First-principles data

CaSn2O3 in Pnma; r²SCAN+rVV10; maximum directional lattice thermal conductivity at room temperature from the Boltzmann transport equation with r2SCAN 10.18 W/m-K
Os₅Ta₂SiB₂ in P4/mbm; r²SCAN; shear modulus G 185 GPa; modulus of elasticity 470 GPa
AsTe in Fm-3m; PBEsol; room-temperature resistivity 10 μΩ cm
AlZn₂Ti in P4/mmm; r²SCAN; magnetic moment per atom 0.0 Bohr magnetons per atom
Nb₅GeB₂ in I4/mcm, spin-orbit: if heavy; anisotropic Eliashberg theory in r²SCAN; Tc (anisotropic Eliashberg, r2SCAN, any SOC correction included) 0.0 K
SmSF in P4/nmm; HSE06 (remark: 4f levels left out); computed VBM–CBM gap 2.1 eV; vs experimental value: band gap 2.53 eV (optical absorption edge)
Rh₂Sr₃ in Cmmm; G0W0@r²SCAN; hot-electron lifetime at 2 eV (G0W0) 3.4 fs; inelastic mean free path of electrons at 2 eV from one-shot GW 1.2 nm; inelastic mean free path of electrons at 5 eV from one-shot GW 0.4 nm; G0W0 quasiparticle lifetime of holes 2 eV below the Fermi level 2.4 fs; hole λ_inel (2 eV, G₀W₀) 0.5 nm
CaAu2 in Imma, (011) surface; r²SCAN; E_surf 0.7 J/m^2
LaCCl in C2/m; HSE06 with spin-orbit coupling; computed VBM–CBM gap 0.0 eV
Pd₃Ge in I4/mcm; r²SCAN+rVV10; shear modulus G 52 GPa; modulus of elasticity 142 GPa
AlTe in P6₃/mmc; AMSET without the carriers' screening of phonons (r²SCAN's bands fitted to HSE06's, with spin-orbit coupling); ratio of POP to total scattering rate for electrons in the pristine crystal at T = 600 K 79 %; AMSET peak σS² along the most favourable axis divided by σS² along the least favourable axis at equal n-type doping and 600 K 1.5; maximum n-type power factor along the best axis at 600 K (AMSET) 36.2 μW/(cm K²); electrical conductivity at an electron concentration of 10¹⁹ cm⁻³ and 600 K (AMSET) 75 S/cm; electron drift mobility μ computed using AMSET at a carrier density of 10¹⁹ cm⁻³ and 600 K 47 cm²/(V s)
VSr₂Cl₆ in C2/m; r²SCAN+U+rVV10; enthalpy of formation -2.4 eV atom⁻¹